DFT (PBEsol) predicts that tetragonal SrPdRuGe2 [I-4m2] has an electronic DOS in a window of about ±0.2 eV centered on the Fermi energy of 0.351 states/eV per atom, an isotropic shear modulus μ (Hill approximation) of 59.45 GPa, a Hill Young's modulus E_H of 147.6 GPa, a single-crystal elastic constant C11 of 184.9 GPa, a single-crystal elastic constant C12 of 76.92 GPa and a single-crystal elastic constant C13 of 59.91 GPa. r2SCAN meta-GGA gives hexagonal CaAgBi [P63mc] a lattice parameter along the a axis of 4.850 angstrom, a unit-cell edge length c of 7.834 angstrom, a D_calc of 7.426 g/cm³, a ⟨d_NN⟩ of 2.989 angstrom and a shortest interatomic distance d_min of 2.913 angstrom. When it is measured, a = 4.802, c = 7.826 Å (powder XRD). HSE06 hybrid DFT gives the (110) facet of cubic NH4At [P-43m] (15.4 Å thick) a calculated minimum direct band gap of 3.168 eV. r2SCAN meta-GGA predicts that the (110) surface of Sc3Rh2Ag [P4/mmm] (4.5 Å film) (remark: doubtful) has an electronic DOS in a window of about ±0.2 eV centered on the Fermi energy of 0.731 states/eV per atom.